First-principles data

| Formula | Symmetry | System | Method | Remark | Magnetic moment per atom [μB/atom] | experiment |
|---|---|---|---|---|---|---|
| CoAg | R-3m | (10-10) surface, 5.4 Å film | BLYP | - | 0.9 | - |
| (110)-oriented Co₂FePt surface | Pmmm | 8.4 Å thick film | PBEsol | - | 1.6 | - |
| Co | Fm-3m | (111) surface, 8.1 Å film | revPBE | - | 1.7 | - |
| (11-20)-oriented MnNiTe₂ surface | R-3m | 5.7 Å thick film | PBEsol | - | 0.9 | - |
| BiMn₂Sb | P-6m2 | - | WC | - | 1.7 | - |
| CoPd | P-6m2 | - | PBE | - | 1.1 | CoPd (alloy, Fm-3m): saturation moment per atom 1.165 μB (magnetic induction) |
| Ni₃Te₈V | C2/m | nanosheet, 1L nanosheet | HSE06 | doubtful: the cells may be in different spin or electronic states, so their differences needn't come from the stated change | 0.1 | - |
| Dy₂NbO₈Ta | P2 | - | PBEsol+U | - | 0.8 | - |
| FeCoP | Pnma | - | PBE | - | 0.6 | - |
| Co2CuAl | - | (001) film, about 8 Å thick (on the ordered crystal's own axes), with In for the outermost Al | r2SCAN | - | 0.8 | - |
| Ni₃Pt₂ | C2/m | - | PBE | - | 0.6 | - |
| (11-20)-oriented Al₃Co₃Ti₂ surface | R3m | 6.9 Å thick film | r2SCAN | doubtful | 0.6 | - |
| Li2CoTiO4 | C2/m | - | HSE06 | - | 0.4 | - |
| (100)-oriented NbO₆RuSr₂ surface | I4/m | 8.4 Å thick film | PBEsol | - | 0.1 | - |
| Au₂CoSn | P4mm | - | MS2 | doubtful: the cell isn't fully relaxed | 0.4 | - |
| (111)-oriented L12 FePt₃ surface | - | 6.7 Å thick film | vdW-DF-cx | not the ground state | 1.1 | - |